Formula & Symmetry & Case & Functional & Remark & Result & lab value \\
\hline
Ta-W compound TaW & P-1 & (001)-oriented surface, 9.1 Å thin film & DFT (LDA) & doubtful & density of states within about 0.2 eV of the Fermi energy 0.766 states/eV per atom & - \\
Mg-Y-Pt compound Mg4YPt2 & P42/mnm & neutral V(Pt), 28-site supercell, all Δμ = 0 relative to the elemental phases & mBEEF & doubtful: it includes the strain energy of another functional's geometry & E_form 3.0 eV & - \\
WSi4C5 & R3m & P(Si) (site 4 of 4), substitution level 1/16 & optPBE-vdW & doubtful: the cells may differ in a second way, such as a distortion that only some of them made, so their differences needn't come from the stated change & density of states within about 0.4 eV of the Fermi energy 0.223 states/eV per atom & - \\
calcium copper oxychloride & I4/mmm & (100)-oriented surface, 5.7 Å thin film & DFT-HSE06 & doubtful & WF 4.9 eV & - \\
Cd3ZnS4 & Amm2 & neutral S vacancy (next to 2 Cd and 2 Zn), 32-atom cell & HISS & - & calculated max. energy gap near E_F 2.091 eV; calculated E_LUMO − E_HOMO 2.091 eV & - \\
Hf-Cu-Zn compound Hf4CuZn3 & P4/mmm & neutral V(Zn) (site 2 of 2), 32-site supercell, all Δμ = 0 relative to the elemental phases & DFT-r2SCAN & - & E_form 1.9 eV & - \\
Rh-Pd-Ni-Al compound RhPdNiAl & F-43m & (110)-oriented surface, 6.3 Å thin film & DFT-PBEsol & - & net magnetic moment μ 0.3 Bohr magnetons per atom & - \\
ordered MnCoSi0.75Ge0.25 & Pm & - & DFT-r2SCAN & - & net magnetic moment μ 1.3 Bohr magnetons per atom & - \\
lead chromate & I41/a & - & DFT-r2SCAN & - & V/N 14 Å3/atom & PbCrO4 (P21/c): volume 14.67 Å³/atom (diffraction) \\
VAgGa & P4/nmm & Mo substituting for V, 1 in 8 & GAM & - & density of states within about 0.4 eV of the Fermi energy 0.505 states/eV per atom & - \\
Ta5Nb3C4 & Cm & - & vdW-DF3-opt2 & doubtful: it includes the strain energy of another functional's geometry & enthalpy of formation -0.6 eV atom⁻¹ & - \\
B2 CuPd & - & Al(Cu), substitution level 1/16 & DFT-HSE06 & - & substitutional energy -3.1 eV & - \\
Lu3Li3SeS5 & Cm & - & DFT-PBEsol & - & V/N 19 Å3/atom & - \\
magnesium germanium phosphide & I-42d & Ag(Ge), with 12.5% silver & DFT-r2SCAN & - & net magnetic moment of the simulation cell (spin only) 3 μB; maximum site-projected spin moment 0.314 μB & - \\
indium titanium oxide In2Ti2O7 & C2/m & - & DSH & - & calculated max. energy gap near E_F 5.857 eV; calculated E_LUMO − E_HOMO 5.857 eV & - \\
ordered In0.5Ga0.5P0.875As0.125 & P1 & neutral V(In) (site 1 of 4), supercell of 32 atoms & optPBE-vdW & - & calculated E_LUMO − E_HOMO 0.000 eV & - \\